Within CHGNet 0.3.0 (machine-learned potential), InGaPSb (Pmm2) (on the lattice of InGaAsSb) is found to have a minimum optical phonon frequency ω_min at the Γ point (imaginary modes negative) of 18.12 1/cm. In experiments on unstrained As2Se3 (P21/c), the band gap is 2.1 eV (crystalline). monoclinic arsenic triselenide (P2₁/c, monoclinic) (biaxial ε_∥ = +2.25%, (010) plane) was studied in HSE12, where its computed band gap E_g equals 2.38 eV. HfTiAu (P4/nmm, tetragonal) was studied in r²SCAN, where its formation enthalpy equals -0.42 eV per atom. Within PBEsol, L1₂-ordered Pt₃Ag (+1.6% strain along the [001] axis, no transverse cell relaxation) (remark: without LO-TO splitting) is found to have a highest Γ-point phonon frequency of 199 1/cm. Within HSE06, Mg2GeO4 (Imma) (-1% uniaxial strain along [001]) is found to have a largest Mg–ligand distance in the first coordination shell of 2.123 angstrom and a mean transverse strain ε_trans of 0.264 %. Sr₂Hf₃O₈ (C2/m, monoclinic) was studied in r²SCAN, where its shortest Hf–neighbor distance in the first coordination shell equals 2.037 angstrom and its largest Hf–ligand distance in the first coordination shell equals 2.214 angstrom. molybdenum dinitride (MoN₂) (P6₃/mmc, hexagonal) (pressure: 15 GPa) was studied in mBEEF, where its atomic volume equals 9.0 Å^3/atom. As measured, AgInTe2 (I-42d) has a formation enthalpy of -115.1 kJ/mol (powder, 298 K, solid-state EMF at 420-489 K). Within OFR2, silver indium telluride (AgInTe₂) (I4̄2d, tetragonal) is found to have a formation enthalpy of -0.31 eV per atom. Within BLYP, Ta3Cr (P4/mmm) (on the lattice of Ta3W) (remark: doubtful: the cells may be in different spin or electronic states, so their differences needn't come from the stated change) is found to have an average DOS within approximately ±0.2 eV of the Fermi level of 1.450 states/eV per atom and an average v_F of 3.912 10⁵ m/s. As measured, Bi2S3 (orthorhombic, Pnma) has an electronic permittivity of 10.9. Bi2S3 (R-3c) was studied in PBEsol, where its minimum optical phonon frequency ω_min at the Γ point (imaginary modes negative) equals 45.06 1/cm, its average ε_∞ equals 13.73 and its zero-frequency electronic refractive index (directional average) equals 3.705. Ca₄AsSbO (I4mm, tetragonal) was studied in r²SCAN, where its atomic volume equals 24.3 Å^3/atom. Within r²SCAN, AgNaCu₂Se₂ (P3̄m1, trigonal) is found to have an average DOS within approximately ±0.2 eV of the Fermi level of 0.038 states/eV per atom. ordered InP₀.₈Sb₀.₂ (I4̄m2, tetragonal) (biaxial ε_∥ = -3%, (001) plane) was studied in LDA, where its strain energy E_s equals 13.72 meV atom⁻¹ and its average of the two in-plane principal stresses (tension taken as positive) equals -2.841 GPa. Within AK13, Ba₂TeI₂ (R3̄m, rhombohedral) is found to have a computed E_g^dir of 4.395 eV. Al4GaNAs4 (I-4) was studied in LAK (remark: doubtful: it includes the strain energy of another functional's geometry), where its formation enthalpy equals -0.62 eV per atom. BeZn2 (I4/mmm) was studied in HSE06 (remark: without LO-TO splitting), where its highest Γ-point phonon frequency equals 369 1/cm.